Simulation summary

DFT-PBE run on TaReS2Te2 (space group Imm2) finished: calculated energy band gap = 0.00 eV
AM05 run on B2 SiRu, +1.6% equibiaxial strain in (001) finished: calculated energy band gap = 0.00 eV [experiment: unstrained SiRu (P213): band gap = 0.26 eV (electrical transport)]
DFT-PBE run on orthorhombic Ni2CuIn (space group No. 38) finished: calculated energy band gap = 0.00 eV
DFT-r2SCAN run on triclinic Cs2Li2SiO4 (space group No. 2), -1.2% equibiaxial strain in (100) finished: calculated energy band gap = 4.53 eV
DFT-PBE run on wurtzite ZnSe (space group P63mc), +1.6% uniaxial strain along [0001], other dimensions held finished: calculated energy band gap = 1.08 eV [experiment: unstrained ZnSe (wurtzite, P63mc): band gap = 2.8 eV (300 K, direct)]
DFT-r2SCAN run on monoclinic Ru2Rh (space group No. 15), [001] axis strained uniaxially by +2.4% finished: calculated energy band gap = 0.00 eV
HSE06@PBE run on monoclinic AlGa5P6 (space group No. 8) finished: calculated energy band gap = 2.33 eV
DFT-r2SCAN run on orthorhombic WMoO6 (space group No. 51) finished: calculated energy band gap = 0.46 eV
DFT-PBE run on SnSi7C8 (space group P3m1), -2.4% biaxial strain in the (0001) plane finished: calculated energy band gap = 0.50 eV
PW91 run on zinc-blende AlP (space group F-43m) finished: calculated energy band gap = 1.64 eV [experiment: band gap = 2.43 eV (zinc blende, 298 K)]
DFT (LDA) run on rhombohedral Sc4InN5 (space group No. 166), [11-20] axis strained uniaxially by +1% finished: calculated energy band gap = 0.30 eV
HSE06@PBE run on tetragonal BaCaO2 (space group No. 123) finished: calculated energy band gap = 3.85 eV